Computed values

Within r2SCAN+U+rVV10, 1T-manganese dioxide [P3̄m1] is found to have a cell volume per atom of 10.5 Å³ per atom. Measurements on MnO2 (P42/mnm) find a volume of 9.21 Å³/atom (diffraction). Within GGA-PBEsol, LaLu₂Pt₂ [P3m1] is found to have a cell volume per atom of 24.2 Å³ per atom. Within r²SCAN, MgMn₂B₂ [P4/mbm] is found to have a cell volume per atom of 10.5 Å³ per atom. Within r2SCAN+U, FeTcO₃ [Pnma] is found to have a cell volume per atom of 10.6 Å³ per atom. Within r2SCAN+rVV10, Cs₃Fe₂O₄ [Immm] is found to have a cell volume per atom of 23.6 Å³ per atom. HoFe4Ge2 [Pnnm] was studied in GGA-PBE, where its cell volume per atom equals 14.4 Å³ per atom. Within GGA-PBE, rubidium hexafluoroantimonate [Fm3̄m] is found to have a cell volume per atom of 27.0 Å³ per atom. Ca₂LaAl₃ [Cmcm] was studied in GGA-PBE, where its cell volume per atom equals 28.4 Å³ per atom.